{"formula": "ordered Cd0.8Hg0.2Se", "sg": "I-4m2, #119", "case": "(100) slab, film 6.5 angstroms in thickness", "xc": "r²SCAN", "EA [eV]": 4.2}
{"formula": "Al2PtBa", "sg": "Cmcm, #63", "xc": "HSE12s", "calculated bandgap [eV]": 0.0}
{"formula": "Ir5V", "sg": "Cmmm, #65", "xc": "HISS", "calculated bandgap [eV]": 0.0}
{"formula": "Sr3Al2SnGe", "sg": "Imm2", "case": "(100) surface, 6.5 Å film", "xc": "r²SCAN+D3(BJ)-ATM", "workfunction [eV]": 3.2}
{"formula": "BiIn4", "sg": "C2/m, #12", "xc": "GGA-PBEsol", "lattice parameter a [angstrom]": 9.999, "b lattice parameter [angstrom]": 4.678, "c-axis length [angstrom]": 7.240, "mass per unit volume [g cm⁻³]": 8.219, "average nearest-neighbor distance [angstrom]": 3.197, "conventional unit cell angle β [deg]": 127.1}
{"formula": "Zn2CdMg2S5", "sg": "I-4m2, #119", "case": "(100) slab, film 5.9 angstroms in thickness", "xc": "HSEsol", "EA [eV]": 3.3}
{"formula": "ZnCuLaMg", "sg": "F-43m, #216", "case": "(110) slab, film 12.2 angstroms in thickness", "xc": "vdW-DF", "workfunction [eV]": 2.3}
{"formula": "MnAgSe2", "sg": "P-3m1, #164", "case": "(10-10) slab, film 13.0 angstroms in thickness", "xc": "optB88-vdW", "calculated bandgap [eV]": 0.0}
{"formula": "TaNi4Al5", "sg": "P4/mmm", "case": "(110) surface, 4.0 Å film", "xc": "HSE12s", "calculated bandgap [eV]": 0.0}
{"formula": "cubic titanium disulfide", "case": "Ir_Ti, 1 out of 16", "xc": "rVV10", "remark": "doubtful: it includes the strain energy of another functional's geometry", "substitution energy E_sub [eV]": 3.2}
{"formula": "PdPt5Ge2Si", "sg": "Amm2, #38", "xc": "HSE", "calculated bandgap [eV]": 0.0}
{"formula": "antiperovskite La3AlN", "sg": "Pm-3m", "case": "Ga substituting for Al, 1 in 8", "xc": "GGA-PBEsol", "substitution energy E_sub [eV]": -0.3}
{"formula": "Ni8Nb", "sg": "I4/mmm, #139", "case": "(100) slab, film 7.5 angstroms in thickness", "xc": "GGA-PBEsol", "magnetic moment [Bohr magnetons per atom]": 0.3}
{"formula": "LiNbO2 (lithium niobite)", "sg": "R3m, #160", "case": "(11-20) slab, film 5.8 angstroms in thickness", "xc": "HISS+SOC", "remark": "doubtful: it includes the strain energy of another functional's geometry", "surface energy γ [J m-2]": 2.4}
{"formula": "A15 Nb3Ge", "sg": "Pm-3n", "xc": "PET-MAD-S 1.6 (machine-learned potential)", "volume per atom [Å3/atom]": 17, "measured": "volume 17.25 Å³/atom (diffraction)"}
{"formula": "Pd8Cd3Ga", "sg": "P1", "xc": "PET-OMat-S (machine-learned potential)", "volume per atom [Å3/atom]": 16}
{"formula": "Hg2Sn4SeS2Te3", "sg": "Pm, #6", "xc": "mBJ", "electron effective mass [mₑ]": 0.20}
{"formula": "VCu2", "sg": "P6/mmm", "case": "(10-10) surface, 10.7 Å film", "xc": "r²SCAN", "average nearest-neighbor distance [angstrom]": 2.397, "separation of the film's two opposite outermost atomic planes [angstrom]": 9.579, "shortest interatomic contact [angstrom]": 2.394}
{"formula": "HgSbTeI", "sg": "Cm, #8", "case": "(010) slab, film 8.5 angstroms in thickness", "xc": "r²SCAN", "E_vac − E_VBM [eV]": 5.2}
{"formula": "In2PdCa", "case": "(001)-oriented film, around 8 angstroms thick, outermost indium swapped out for tin", "xc": "vdW-DF-cx", "N(E) within ~0.2 eV of E_F [states/eV per atom]": 0.750}
{"formula": "tetragonal yttrium disilicide", "case": "Hf_Y, 1 out of 10", "xc": "rev-vdW-DF2", "N(E) within ~0.4 eV of E_F [states/eV per atom]": 0.421}
{"formula": "ZrSeTe", "case": "2D sheet", "xc": "r²SCAN", "EA [eV]": 5.0}
{"formula": "CuO2 (copper peroxide)", "sg": "R-3m, #166", "case": "2D sheet, 1-layer", "xc": "r²SCAN+D4", "N(E) within ~0.2 eV of E_F [states/eV per atom]": 1.540}
{"formula": "ZnNiPt2", "sg": "I4/mmm, #139", "case": "Ir_Pt, 1 out of 16", "xc": "PBEsol+DMFT", "maximum dynamically screened moment of a d shell in the paramagnetic state [μ_B]": 0.481, "largest instantaneous d-shell magnetic moment [μ_B]": 1.047}